{"compound": "monoclinic AlGaO3", "method": "DFT-PBE", "theoretical widest gap near the Fermi level [eV]": 2.954, "theoretical gap between filled and empty levels [eV]": 2.954, "experiment": "AlGaO3 (alloy, R-3c): band gap = 6.45 eV (film, XPS energy-loss onset)"}